Simulation summary

Task: estimate the r2SCAN meta-GGA result for ScRu3Si2 in P6/mmm (remark: the magnetic order is undecided).
Answer: highest magnetic moment on any atom 0.35 μB, J_s 0.12 T, absolute spin polarisation at the Fermi level 18 % and energy of the lowest non-ferromagnetic order relative to the ferromagnetic state 4 meV per magnetic atom

Q: What does r2SCAN meta-GGA give for HfNpN2 in R-3m?
A: The highest magnetic moment on any atom is 3.04 μB, the J_s is 0.00 T, the absolute spin polarisation at the Fermi level is 0.0 % and the energy of the lowest non-ferromagnetic order relative to the ferromagnetic state is -11 meV per magnetic atom.

Q: What does r2SCAN meta-GGA give for HfMnB4 in Cmmm?
A: The highest magnetic moment on any atom is 1.60 μB, the J_s is 0.00 T, the absolute spin polarisation at the Fermi level is 0.0 % and the energy of the lowest non-ferromagnetic order relative to the ferromagnetic state is -20.4 meV per magnetic atom.

Q: What does r2SCAN meta-GGA give for CoSb in P6/mmm?
A: The highest magnetic moment on any atom is 0.87 μB, the J_s is 0.00 T, the absolute spin polarisation at the Fermi level is 0.0 % and the energy of the lowest non-ferromagnetic order relative to the ferromagnetic state is -33 meV per magnetic atom.

Q: What does r2SCAN meta-GGA give for CdAgTaTi2 in I4mm?
A: The highest magnetic moment on any atom is 0.68 μB, the J_s is 0.00 T, the absolute spin polarisation at the Fermi level is 0.0 % and the energy of the lowest non-ferromagnetic order relative to the ferromagnetic state is -8 meV per magnetic atom.

Q: What does r2SCAN+U give for FeCo2LiO4 in I-42m?
A: The highest magnetic moment on any atom is 3.71 μB, the J_s is 0.13 T and the energy of the lowest non-ferromagnetic order relative to the ferromagnetic state is -140 meV per magnetic atom.

Task: estimate the r2SCAN meta-GGA result for Chevrel-phase Mo6KS8.
Answer: highest magnetic moment on any atom 0.12 μB, J_s 0.05 T, absolute spin polarisation at the Fermi level 40 % and energy of the lowest non-ferromagnetic order relative to the ferromagnetic state 5 meV per magnetic atom

Task: estimate the r2SCAN+U result for thallium nickelate perovskite in P21/c.
Answer: highest magnetic moment on any atom 1.55 μB, J_s 0.22 T and energy of the lowest non-ferromagnetic order relative to the ferromagnetic state 18 meV per magnetic atom

Q: What does r2SCAN meta-GGA give for In2IrZr6 in P-62m (remark: the magnetic order is undecided)?
A: The highest magnetic moment on any atom is 0.09 μB, the J_s is 0.06 T, the absolute spin polarisation at the Fermi level is 18 % and the energy of the lowest non-ferromagnetic order relative to the ferromagnetic state is 1.3 meV per magnetic atom.

Task: estimate the r2SCAN+rVV10 result for Zr8Zn in P-62m (remark: the magnetic order is undecided).
Answer: highest magnetic moment on any atom 0.27 μB, J_s 0.12 T, absolute spin polarisation at the Fermi level 27 % and energy of the lowest non-ferromagnetic order relative to the ferromagnetic state 3.3 meV per magnetic atom

Task: estimate the r2SCAN meta-GGA result for GaMnLa2O6 in C2/m.
Answer: highest magnetic moment on any atom 3.23 μB, J_s 0.00 T and energy of the lowest non-ferromagnetic order relative to the ferromagnetic state -1.8 meV per magnetic atom

Q: What does r2SCAN+U give for calcite-type iron borate in R-3c?
A: The highest magnetic moment on any atom is 4.05 μB, the J_s is 0.00 T and the energy of the lowest non-ferromagnetic order relative to the ferromagnetic state is -111 meV per magnetic atom.
In experiments on it, the ordered moment is 4.7 μB (for Fe, 77 K) and the saturation magnetisation is 0.0115 T (300 K).

Q: What does r2SCAN meta-GGA give for InVHfC in P-6m2?
A: The highest magnetic moment on any atom is 0.75 μB, the J_s is 0.00 T, the absolute spin polarisation at the Fermi level is 0.0 % and the energy of the lowest non-ferromagnetic order relative to the ferromagnetic state is -15 meV per magnetic atom.

Q: What does HSE06 hybrid DFT give for Tl2NiMnO6 in R3?
A: The highest magnetic moment on any atom is 2.72 μB and the J_s is 0.52 T.

Q: What does r2SCAN meta-GGA give for Mn2Sm4Sb3O4 in I4/mmm (remark: 4f moments left out)?
A: The highest magnetic moment on any atom is 3.94 μB, the J_s is 0.00 T, the absolute spin polarisation at the Fermi level is 0.0 % and the energy of the lowest non-ferromagnetic order relative to the ferromagnetic state is -340 meV per magnetic atom.

Q: What does r2SCAN+U give for NiMnIn2O6 in R3?
A: The highest magnetic moment on any atom is 2.77 μB, the J_s is 0.53 T and the energy of the lowest non-ferromagnetic order relative to the ferromagnetic state is 6 meV per magnetic atom.
Experimentally, NiMnIn2O6 (P21/c) has an ordered moment of 3 μB (for Mn, 1.5 K, neutron powder diffraction).

Q: What does r2SCAN+rVV10 give for SnEuBr4 in R-3m (remark: the magnetic order is undecided)?
A: The highest magnetic moment on any atom is 6.88 μB, the J_s is 0.39 T, the absolute spin polarisation at the Fermi level is 77 % and the energy of the lowest non-ferromagnetic order relative to the ferromagnetic state is 0.0 meV per magnetic atom.

Q: What does r2SCAN+U give for VGaLi2O4 in I-4m2 (remark: the magnetic order is undecided)?
A: The highest magnetic moment on any atom is 1.53 μB and the J_s is 0.00 T.

Q: What does r2SCAN meta-GGA give for SCBO in I-42m?
A: The highest magnetic moment on any atom is 0.65 μB, the J_s is 0.00 T and the energy of the lowest non-ferromagnetic order relative to the ferromagnetic state is -16 meV per magnetic atom.

Task: estimate the r2SCAN meta-GGA result for TaTi5GeSb in Pmm2.
Answer: highest magnetic moment on any atom 0.65 μB, J_s 0.37 T, absolute spin polarisation at the Fermi level 28 % and energy of the lowest non-ferromagnetic order relative to the ferromagnetic state 10.4 meV per magnetic atom

Q: What does r2SCAN meta-GGA give for IrPdO4 in P2/m?
A: The highest magnetic moment on any atom is 0.43 μB, the J_s is 0.00 T, the absolute spin polarisation at the Fermi level is 0.0 % and the energy of the lowest non-ferromagnetic order relative to the ferromagnetic state is -33 meV per magnetic atom.

Task: estimate the r2SCAN+rVV10 result for Li4MnZr2Br12 in Cmmm (remark: the magnetic order is undecided).
Answer: highest magnetic moment on any atom 4.49 μB, J_s 0.12 T and energy of the lowest non-ferromagnetic order relative to the ferromagnetic state 0.0 meV per magnetic atom

Task: estimate the r2SCAN meta-GGA result for Zn4TaHf in P-6m2 (remark: the magnetic order is undecided).
Answer: highest magnetic moment on any atom 0.42 μB, J_s 0.00 T, absolute spin polarisation at the Fermi level 0.0 % and energy of the lowest non-ferromagnetic order relative to the ferromagnetic state -1 meV per magnetic atom

Task: estimate the r2SCAN meta-GGA result for Be2LuCaB2 in P-6m2.
Answer: highest magnetic moment on any atom 0.05 μB, J_s 0.03 T, absolute spin polarisation at the Fermi level 21 % and energy of the lowest non-ferromagnetic order relative to the ferromagnetic state 13 meV per magnetic atom